Computed values

α-molybdenum diboride | MS2 | volume per atom 8.7 Å^3/atom; vs expt.: volume 8.14 Å³/atom (diffraction)
monoclinic ordered RuAs1.5P0.5 (space group #6), -1.2% biaxial strain in the (001) plane | r2SCAN | calculated lowest direct bandgap 1.009 eV
tetragonal CSi7 (space group #115), -3% uniaxial strain along [110] | GFN1-xTB (tight binding) | density of states N(E) averaged over approximately EF ± 0.2 eV 0.043 states/eV per atom | energy difference ΔE with respect to the unstrained lattice 5.497 meV per atom | uniaxial stress (+ tensile, − compressive) -2.985 GPa
rhombohedral Ba2LaSbO6 (space group #148), -1% biaxial strain in the (0001) plane | PBEsol | relative change in the (0001) interplanar spacing 1.139 %
Mo2ReSnS8 (space group Pm) | r²SCAN+D3(BJ) | D_calc 5.467 g cm⁻³ | mean NN distance 2.419 Å | a-axis lattice constant 6.591 Å | b lattice parameter 12.08 Å | unit-cell edge length c 6.625 Å | β (conventional cell) 119.8 degrees
orthorhombic CsNa2Bi (space group #59), on the lattice of RbNa2Bi | PET-MAD-S 1.6 (machine-learned potential) (remark: doubtful: it relaxed to a cell whose proportions differ from the given one's by over 8%) | arithmetic mean of the Voigt and Reuss shear moduli 5.92 GPa | modulus of elasticity (Hill average) 15.14 GPa | Poisson's ratio (Voigt–Reuss–Hill average) 0.278 | longitudinal sound speed in the polycrystalline material 2.120 km s⁻¹ | polycrystalline shear wave velocity 1.175 km s⁻¹ | θD from elastic constants 116.4 K
Fr4Mg2Se3S (space group Cm) | HSE06 | calculated lowest direct bandgap 3.087 eV
SbInO3 (space group Pnma) | r2SCAN | onset of the high-absorption region (α ≥ 10/μm) 2.984 eV | reflectivity R(λ = 589 nm) 18.42 % | index of refraction at 589 nm 2.504 | extinction coefficient κ (λ = 589 nm) 0.000 | index of refraction at 193 nm 2.366 | extinction coefficient κ (λ = 193 nm) 1.313
YGeTaO6 (space group P42nm) | SevenNet-0 (machine-learned potential) (remark: without LO-TO splitting) | ω_max(Γ) 774 cm-1
rhombohedral ordered AlP0.2Sb0.8 (space group #160) | r²SCAN+rVV10 | effective mass of electrons 0.18 m_0
monoclinic W2Pt4Ni3 (space group #12), +2.4% uniaxial strain along [100] | r2SCAN | first-shell Pt bond distance (max.) 2.814 Å | average lateral strain -0.788 %
hexagonal CaLaPt2Ni6B2 (space group #191), +2% biaxial strain in the (0001) plane, other dimensions held | WC | calculated bandgap energy 0.00 eV